First-principles data

Task: estimate the DFT (LDA) result for Al3 As2 Sb1 in P3m1.
Answer: calculated band gap 0.35 eV

Q: What does revPBE give for tetragonal SRO in I4/mcm?
A: The net magnetic moment μ is 0.36 Bohr magnetons per atom.
In the lab, SrRuO3 (orthorhombic perovskite, Pnma) shows a saturation moment per atom of 0.32 μB (single crystal, magnetization).

Q: What does SevenNet-l3i5 (machine-learned potential) give for As2 Bi1 Mg6 Sb1 in Ama2?
A: The bulk modulus K is 37 GPa.

Task: estimate the MACE-MPA-0 (machine-learned potential) result for LaYAl2O6 in R32 (+2.4% uniaxial strain along [0001]).
Answer: E(ε) − E(0) 6.196 meV per atom and σ$_{uniaxial}$ (tensile > 0) 7.545 GPa

Q: What does PET-OMat-S (machine-learned potential) give for C1 O8 Si1 Sn2 in C2 (+1% biaxial strain in the (100) plane)?
A: The V/N is 14.4 Å3/atom.

Q: What does DFT (LDA) give for As1 Br1 Na1 Y1 in R3m (+2% biaxial strain in the (0001) plane, other dimensions held)?
A: The static ε$_{r}$ is 15.4.

Q: What does PBE0@PBE give for Cd2HgS2Se in P3m1?
A: The calculated band gap is 1.60 eV.

Task: estimate the EAM (force field) result for Al1 Zr2 in I4/mcm (-0.8% biaxial strain in the (001) plane).
Answer: E(ε) − E(0) 0.773 meV per atom and mean in-plane stress σ$_{∥}$ (positive = tensile) -0.728 GPa

Task: estimate the DFT-PBEsol result for bcc indium (-1% uniaxial strain along [111]).
Answer: mean density of states in a window of roughly ±0.2 eV centred on E$_{F}$ 0.452 states/eV per atom, average v$_{F}$ 15.32 10⁵ m/s, E(ε) − E(0) 0.258 meV per atom and σ$_{uniaxial}$ (tensile > 0) -0.267 GPa

Task: estimate the WC result for AuCuSn2 in Pnnm.
Answer: formation energy from the elements -0.07 eV per atom

Task: estimate the DFT-PBEsol result for ordered Cd$_{0.5}$Zn$_{0.5}$S in P$\bar{3}$m1.
Answer: calculated band gap 0.60 eV

Q: What does DFT-PBEsol give for Rh1 Ti1 in P$\bar{6}$m2 (remark: doubtful)?
A: The unit-cell edge length a is 2.857 Å and the c-axis length is 4.126 Å.

Task: estimate the DFT (LDA) result for ordered Hf$_{0.5}$Zr$_{0.5}$WN in P4mm.
Answer: formation energy from the elements -0.79 eV per atom

Task: estimate the DFT-PBE result for Zr2SnPtS8 in C2/m (+1.2% biaxial strain in the (100) plane).
Answer: maximum first-shell Sn–neighbour separation r$_{max}$ 2.681 Å and (100) out-of-plane strain -1.166 %

Q: What does GFN1-xTB (tight binding) give for ordered InP$_{0.25}$As$_{0.5}$Sb$_{0.25}$ in Amm2 (+0.8% uniaxial strain along [010])?
A: The V/N is 29.1 Å3/atom.

Q: What does DFT (LDA) give for Mo1 S2 Se2 Ta1 in P3m1?
A: The mean density of states in a window of roughly ±0.4 eV centred on E$_{F}$ is 0.352 states/eV per atom.